DFT results

Calculations on NbP in Fm-3m with DFT (r2SCAN) yield a N(E) within ~0.2 eV of EF of 0.721 states/eV per atom.
With PET-OMat-S (machine-learned potential), we obtain for Sc2O3 (scandium oxide) in C2/m a volume of 12.3 Å³/atom. In experiments on Sc2O3 (Ia-3), the volume is 11.80 Å³/atom (diffraction).
Calculations on KLi2BN2 in I4/mmm (+1.5% equibiaxial strain in (110), other strain components zero) with GW (G0W0 from PBE) yield a calculated bandgap of 5.17 eV.
With PET-OMat-S (machine-learned potential), we obtain for YSc3InN5 in R3m an isotropic shear modulus μ (Hill approximation) of 113.6 GPa, a Hill Young's modulus EH of 281.3 GPa, a C11 of 352.6 GPa, a C12 of 104.7 GPa, a C13 of 86.20 GPa and a C33 of 354.0 GPa.